DFT results

When Cu3Au4Ni [Pmmm, no. 47] is calculated with DFT-r2SCAN, the compression modulus is 163 GPa.
When Sc5P4Se [Immm, no. 71] is calculated with SevenNet-l3i5 (machine-learned potential), the compression modulus is 98 GPa.
When Au2HgSiS3Se [Cm] is calculated with DFT-PBEsol, the compression modulus is 32 GPa.
When Se [Pm-3m] is calculated with HISS, the compression modulus is 87 GPa. In the lab, Se (P3221) shows a bulk modulus of 14.9 GPa (single crystal, high-pressure single-crystal X-ray diffraction).
We ran DFT-PBEsol on BaP2HfO6 [R-3] and found that its compression modulus is 68 GPa.
When Al6Se5S [P3m1, no. 156] is calculated with PET-OMAD-S+D3(BJ) (machine-learned potential), the compression modulus is 39 GPa.
We ran GAM on Ga2AlN2P [Imm2] and found that its compression modulus is 118 GPa.
We ran PET-OMat-S (machine-learned potential) on TaLa2MgO6 [R-3, no. 148] and found that its compression modulus is 150 GPa.